Calculated properties

GGA-PBE run on tetragonal hafnium zirconium vanadium nitride (HfZr2VN4) in No. 99 finished: lattice parameter a = 3.192 Å, lattice parameter c = 8.969 Å, volumetric mass density = 8.503 g/cc, nearest-neighbor distance averaged over all atoms = 2.174 Å, shortest Zr–neighbor distance in the first coordination shell = 2.154 Å, largest Zr–ligand distance in the first coordination shell = 2.385 Å
GGA-PBE run on tetragonal rubidium titanium fluoride (Rb3TiF7) in No. 127 finished: lattice parameter a = 8.297 Å, lattice parameter c = 6.044 Å, volumetric mass density = 3.490 g/cc, nearest-neighbor distance averaged over all atoms = 2.265 Å, shortest Rb–neighbor distance in the first coordination shell = 2.827 Å, largest Rb–ligand distance in the first coordination shell = 3.113 Å [expt.: a = 8.202, c = 5.979 Å (diffraction); Rb3TiF7 (phase not stated): density = 3.63 g/cm³]
GGA-PBEsol run on molybdenum rhenium sulfide (MoReS4), 2D form finished: lattice parameter a = 5.370 Å, unit-cell edge length b = 6.303 Å, nearest-neighbor distance averaged over all atoms = 2.369 Å, thickness between the outermost atoms = 3.276 Å
GGA-PBEsol run on orthorhombic niobium molybdenum oxide (Nb3MoO8) in No. 21 finished: lattice parameter a = 5.652 Å, unit-cell edge length b = 8.575 Å, lattice parameter c = 5.664 Å, volumetric mass density = 6.081 g/cc, nearest-neighbor distance averaged over all atoms = 1.983 Å, shortest O–neighbor distance in the first coordination shell = 1.944 Å
GGA-PBE run on orthorhombic cobalt nickel silicide (CoNi3Si8) in No. 47, -2% biaxial strain in the (001) plane finished: lattice parameter a = 3.753 Å, unit-cell edge length b = 5.292 Å, lattice parameter c = 7.784 Å, volumetric mass density = 4.938 g/cc, nearest-neighbor distance averaged over all atoms = 2.309 Å, shortest Co–neighbor distance in the first coordination shell = 2.302 Å
DFT-LDA run on tetragonal InPS4 in No. 82 finished: lattice parameter a = 5.516 Å, lattice parameter c = 8.909 Å, volumetric mass density = 3.358 g/cc, nearest-neighbor distance averaged over all atoms = 2.115 Å [expt.: a = 5.59 Å (tetragonal), density = 3.16 g/cm³ (tetragonal)]
GGA-PBE run on monoclinic hafnium molybdenum nitride (HfMo3N4) in No. 12, +1.2% uniaxial strain along [100] finished: lattice parameter a = 12.61 Å, unit-cell edge length b = 2.930 Å, lattice parameter c = 5.015 Å, volumetric mass density = 10.22 g/cc, nearest-neighbor distance averaged over all atoms = 2.195 Å, shortest Mo–neighbor distance in the first coordination shell = 2.173 Å
GGA-PBE run on hexagonal cadmium mercury telluride (CdHgTe2) in No. 187, at 1 GPa finished: lattice parameter a = 4.902 Å, volumetric mass density = 6.842 g/cc, nearest-neighbor distance averaged over all atoms = 2.830 Å, change in cell volume = -4.047 %
GGA-PBEsol run on SnGeBi4Te8, 2D form finished: lattice parameter a = 4.334 Å, unit-cell edge length b = 7.528 Å, nearest-neighbor distance averaged over all atoms = 3.026 Å, thickness between the outermost atoms = 11.08 Å
r²SCAN run on ZrTiSi2 in Pmmm finished: lattice parameter a = 3.788 Å, unit-cell edge length b = 3.878 Å, lattice parameter c = 4.420 Å, volumetric mass density = 4.994 g/cc, nearest-neighbor distance averaged over all atoms = 2.711 Å, shortest Ti–neighbor distance in the first coordination shell = 2.711 Å
GGA-PBEsol run on monoclinic Ni-Ag-Sn compound Ni3Ag3Sn2 in No. 6 finished: lattice parameter a = 5.380 Å, unit-cell edge length b = 4.254 Å, lattice parameter c = 5.431 Å, volumetric mass density = 10.01 g/cc, nearest-neighbor distance averaged over all atoms = 2.597 Å, cell angle beta (conventional cell) = 100.4 degrees
GGA-PBEsol run on pyrochlore Y2Mn2O7 finished: lattice parameter a = 9.855 Å, volumetric mass density = 5.548 g/cc, nearest-neighbor distance averaged over all atoms = 1.967 Å [expt.: a = 9.902 Å (diffraction)]
GGA-PBE run on trigonal indium scandium nitride (InScN2) in No. 156, at 6 GPa finished: lattice parameter a = 3.525 Å, lattice parameter c = 5.413 Å, volumetric mass density = 5.354 g/cc, nearest-neighbor distance averaged over all atoms = 2.100 Å, d_avg (Sc site to first-shell neighbours) = 2.084 Å
PBE+U run on cubic Eu-Al-Sn compound Eu6Al22Sn in No. 225 finished: lattice parameter a = 13.64 Å
GGA-PBEsol run on monoclinic PtNi3Ge2Si2 in No. 6, +1.2% biaxial strain in the (100) plane finished: lattice parameter a = 5.252 Å, unit-cell edge length b = 3.498 Å, lattice parameter c = 5.851 Å, volumetric mass density = 8.846 g/cc, nearest-neighbor distance averaged over all atoms = 2.327 Å, shortest Ge–neighbor distance in the first coordination shell = 2.377 Å
GGA-PBEsol run on cubic rubidium potassium platinum iodide (RbKPtI6) in No. 216, -0.75% uniaxial strain along [111] finished: lattice parameter a = 11.09 Å, volumetric mass density = 5.266 g/cc, nearest-neighbor distance averaged over all atoms = 2.943 Å, shortest K–neighbor distance in the first coordination shell = 3.904 Å, largest K–ligand distance in the first coordination shell = 3.934 Å, mean transverse strain ε_trans = 0.202 %
r²SCAN run on monoclinic strontium hafnium ruthenium oxide (Sr2HfRuO6) in No. 12, +4.5% biaxial strain in the (001) plane finished: lattice parameter a = 10.24 Å, unit-cell edge length b = 5.908 Å, lattice parameter c = 5.616 Å, volumetric mass density = 6.786 g/cc, nearest-neighbor distance averaged over all atoms = 2.139 Å, shortest Sr–neighbor distance in the first coordination shell = 2.591 Å
GGA-PBE run on tetragonal Co-Pt-Pd compound Co2PtPd in No. 99, -3.6% biaxial strain in the (110) plane finished: lattice parameter a = 2.686 Å, lattice parameter c = 21.65 Å, volumetric mass density = 13.42 g/cc, nearest-neighbor distance averaged over all atoms = 2.564 Å, shortest Pd–neighbor distance in the first coordination shell = 2.557 Å, largest Pd–ligand distance in the first coordination shell = 2.686 Å
rev-vdW-DF2 run on W2Mo2SeTe7 in P3m1, -2% biaxial strain in the (0001) plane finished: lattice parameter a = 3.434 Å, lattice parameter c = 28.22 Å, volumetric mass density = 8.827 g/cc, nearest-neighbor distance averaged over all atoms = 2.693 Å, shortest Mo–neighbor distance in the first coordination shell = 2.714 Å, largest Mo–ligand distance in the first coordination shell = 2.716 Å
GGA-PBEsol run on trigonal magnesium cadmium zinc oxide (MgCdZn8O10) in No. 156, +2% uniaxial strain along [1-100] finished: lattice parameter a = 3.308 Å, lattice parameter c = 26.37 Å, volumetric mass density = 5.529 g/cc, nearest-neighbor distance averaged over all atoms = 1.985 Å, shortest O–neighbor distance in the first coordination shell = 1.953 Å, largest O–ligand distance in the first coordination shell = 2.218 Å
GGA-PBEsol run on orthorhombic NbTi3C2Si2 in No. 25, -0.5% biaxial strain in the (010) plane finished: lattice parameter a = 2.941 Å, unit-cell edge length b = 5.658 Å, lattice parameter c = 6.436 Å, volumetric mass density = 4.910 g/cc, nearest-neighbor distance averaged over all atoms = 2.264 Å, shortest Si–neighbor distance in the first coordination shell = 2.617 Å
rev-vdW-DF2 run on C in R-3m, -2% biaxial strain in the (0001) plane finished: lattice parameter a = 2.416 Å, lattice parameter c = 20.44 Å, volumetric mass density = 2.317 g/cc, nearest-neighbor distance averaged over all atoms = 1.395 Å, shortest C–neighbor distance in the first coordination shell = 1.395 Å, largest C–ligand distance in the first coordination shell = 1.395 Å [expt.: unstrained C (hexagonal, P63/mmc): density = 2.25 g/cm³ (293 K)]
GGA-PBEsol run on monoclinic indium copper oxide (In3Cu5O4) in No. 8, -3% biaxial strain in the (010) plane finished: lattice parameter a = 5.731 Å, unit-cell edge length b = 6.439 Å, lattice parameter c = 9.933 Å, volumetric mass density = 6.580 g/cc, nearest-neighbor distance averaged over all atoms = 1.912 Å, shortest O–neighbor distance in the first coordination shell = 1.776 Å
GGA-PBE run on PbSnSTe in C2/m, -0.5% uniaxial strain along [010] finished: lattice parameter a = 14.55 Å, unit-cell edge length b = 4.369 Å, lattice parameter c = 7.622 Å, volumetric mass density = 6.763 g/cc, nearest-neighbor distance averaged over all atoms = 3.016 Å, shortest Sn–neighbor distance in the first coordination shell = 2.909 Å
r²SCAN+D3(BJ) run on monoclinic MnC2O6 in No. 14, -1.2% biaxial strain in the (001) plane finished: lattice parameter a = 4.650 Å, unit-cell edge length b = 6.632 Å, lattice parameter c = 7.789 Å, volumetric mass density = 2.454 g/cc, nearest-neighbor distance averaged over all atoms = 1.351 Å, shortest O–neighbor distance in the first coordination shell = 1.267 Å
GGA-PBEsol run on VGeSi in Fdd2 finished: lattice parameter a = 4.631 Å, unit-cell edge length b = 8.484 Å, lattice parameter c = 8.143 Å, volumetric mass density = 6.296 g/cc, nearest-neighbor distance averaged over all atoms = 2.501 Å
GGA-PBEsol run on In4AlAs5 in Cm finished: lattice parameter a = 14.07 Å, unit-cell edge length b = 4.250 Å, lattice parameter c = 10.40 Å, volumetric mass density = 5.284 g/cc, nearest-neighbor distance averaged over all atoms = 2.565 Å, cell angle beta (conventional cell) = 119.5 degrees
GGA-PBEsol run on orthorhombic Pt-Sn compound PtSn4 in No. 68 finished: lattice parameter a = 6.416 Å, unit-cell edge length b = 11.34 Å, lattice parameter c = 6.410 Å, volumetric mass density = 9.541 g/cc, nearest-neighbor distance averaged over all atoms = 2.784 Å [expt.: a = 6.426, b = 11.381, c = 6.397 Å (diffraction, on the paper's own axes)]
GGA-PBEsol run on orthorhombic manganese sulfide (MnS2) in No. 58, -1.5% uniaxial strain along [100] finished: lattice parameter a = 4.556 Å, unit-cell edge length b = 5.486 Å, lattice parameter c = 3.210 Å, volumetric mass density = 4.927 g/cc, nearest-neighbor distance averaged over all atoms = 2.204 Å, shortest S–neighbor distance in the first coordination shell = 2.204 Å [expt.: unstrained MnS2 (hauerite, Pa-3): density = 3.46 g/cm³ (from specific gravity)]
GGA-PBE run on double perovskite LiLa2RuO6, +1.5% biaxial strain in the (100) plane (remark: not the ground state) finished: lattice parameter a = 5.546 Å, unit-cell edge length b = 5.864 Å, lattice parameter c = 9.759 Å, volumetric mass density = 6.217 g/cc, nearest-neighbor distance averaged over all atoms = 2.079 Å, shortest Ru–neighbor distance in the first coordination shell = 1.973 Å [expt.: LiLa2RuO6 (P21/c): a = 5.553, b = 5.601 Å (295 K, powder X-ray diffraction, on the paper's own axes)]
GGA-PBEsol run on Mg2Cd3S4Te in I-4m2 finished: lattice parameter a = 4.206 Å, lattice parameter c = 28.80 Å, volumetric mass density = 4.183 g/cc, nearest-neighbor distance averaged over all atoms = 2.515 Å
GGA-PBEsol run on CsCl-type CsBr finished: lattice parameter a = 4.240 Å, volumetric mass density = 4.637 g/cc, nearest-neighbor distance averaged over all atoms = 3.672 Å [expt.: a = 4.287 Å (single crystal), density = 4.44 g/cm³ (CsCl type, 293 K)]